Simulation summary

TiMo2TaO8 (Pmm2)
functional: rVV10
enthalpy of formation: -2.2 eV per atom

Cr2F5 (C2/c), -2.25% uniaxial strain along [010], other dimensions held
functional: revPBE
magnetic moment: 1.0 μ_B/atom

monoclinic Rh₂VAs₁₂ (C2/c)
functional: PBE
volume: 19 Å³ per atom

tetragonal In₂AsP (P-4m2)
functional: HSEsol+SOC
calculated bandgap: 0.7 eV

rhombohedral AsMn₂SbO₆ (R3m)
functional: PBE
DOS near E_F (about ±0.2 eV): 0.148 states/eV per atom
spin polarisation of the electronic states near the Fermi level: 100 %
largest local magnetic moment (spin contribution): 3.722 μ_B

hexagonal Au₂PtAg (P-6m2)
functional: MACE-MPA-0 (machine-learned potential)
G_H: 32.91 GPa
Hill-averaged Young's modulus: 91.37 GPa
elastic stiffness c11: 198.1 GPa
elastic stiffness c12: 123.4 GPa
elastic stiffness c13: 98.19 GPa
elastic stiffness c33: 191.4 GPa

trigonal Zn₃SeTe₂ (P3m1)
functional: Stillinger-Weber (force field)
softest optical mode frequency at q = 0 (negative if unstable): 32.82 cm-1

MnCrP8 (C2)
functional: PET-OMat-S (machine-learned potential)
G_H: 86.38 GPa
Hill-averaged Young's modulus: 210.3 GPa

rhombohedral PbGeTe₂ (R3m)
functional: LDA
enthalpy of formation: -0.2 eV per atom

tetragonal Co₆TiCdC₂ (P4/mmm)
functional: PBEsol
bulk modulus B: 251 GPa

Nb4ZrN5 (R-3m)
functional: PBE
DOS near E_F (about ±0.2 eV): 0.464 states/eV per atom

tetragonal strontium magnesium tungstate (I4/m), +1% biaxial strain parallel to (001)
functional: PBE
volume: 13 Å³ per atom

rhombohedral AlAg₅Y₂ (R-3m)
functional: PBE
volume: 20 Å³ per atom

monoclinic Al₂In₄P₃Sb₂As (Cm)
functional: PET-OMAD-S (machine-learned potential)
enthalpy of formation: -0.2 eV per atom

alpha-quartz-type GaAsO4 (P3121)
functional: PBE+D3(BJ)
remark: doubtful: it includes the strain energy of another functional's geometry
enthalpy of formation: -1.4 eV per atom
measured: formation enthalpy -240.6 kcal/mol (298 K)

monoclinic NiCoFe₂ (P2/m)
functional: PBE
DOS near E_F (about ±0.2 eV): 0.947 states/eV per atom
spin polarisation of the electronic states near the Fermi level: -67.19 %
largest local magnetic moment (spin contribution): 2.621 μ_B

orthorhombic lithium tantalate (Cmcm)
functional: r2SCAN
relative total energy (R3c phase taken as zero): 204.5 meV/atom

trigonal GeSi₅ (P3m1), +2.25% biaxial (0001) strain at constant perpendicular cell length
functional: PET-OMat-S (machine-learned potential)
elastic strain energy: 13.25 meV/atom
avg. in-plane stress (+ = tension): 4.282 GPa

HfZr2CN2 (C2/m)
functional: PBEsol
min. Hf–1NN distance: 2.246 angstrom
distance from hafnium to the furthest atom in its first coordination sphere: 2.300 angstrom

hexagonal sodium telluride (P6₃/mmc), at 0.5 gigapascals
functional: MACE-MPA-0+D3(BJ) (machine-learned potential)
G_H: 13.84 GPa
Hill-averaged Young's modulus: 36.05 GPa
elastic stiffness c11: 53.28 GPa
elastic stiffness c12: 35.76 GPa
elastic stiffness c13: 14.45 GPa
elastic stiffness c33: 44.78 GPa

trigonal platinum diarsenide (P-3m1)
functional: PBE
calculated bandgap: 0.0 eV
measured: PtAs2 (Pa-3): band gap 0.5 eV (polycrystal, thermal gap, approximate, sintered sample, resistivity vs temperature)

Nb2CoGaS2 (Pm)
functional: PBE
volume: 15 Å³ per atom

rhombohedral Ti₄CN₃ (R-3m), -0.75% biaxial strain parallel to (0001)
functional: PET-OMAD-S (machine-learned potential)
volume: 9 Å³ per atom

tetragonal Fe₂YLaO₆ (P4/mmm)
functional: PBE
magnetic moment: 0.6 μ_B/atom

germanium monoselenide, atomically thin sheet
functional: HSE06
ionization potential (IP): 4.8 eV

ilmenite-type sodium niobium oxide (R-3)
functional: r2SCAN
volume: 13 Å³ per atom
measured: volume 12.83 Å³/atom (diffraction)

V4MnGeSi2 (I4/mcm)
functional: PBE
magnetic moment: 0.2 μ_B/atom

monoclinic NiPd₃Ge₂Si₂ (Pm)
functional: PBE
volume: 15 Å³ per atom

Gd3MnAlS7 (P63)
functional: PBE+U
largest local magnetic moment (spin contribution): 6.870 μ_B

WNb2Mo3Co7 (R3m), +0.75% biaxial strain in the (11-20) plane
functional: MACE-MPA-0 (machine-learned potential)
volume: 13 Å³ per atom

monoclinic Ru₄Ni₃ (C2/m)
functional: PBE
average of the 5 shortest interatomic distances from the Ru site: 2.591 angstrom

trigonal YLa₃O₆ (P3m1)
functional: PBEsol
remark: doubtful
direction-averaged hole mass m_h (harmonic mean): 1.256 m0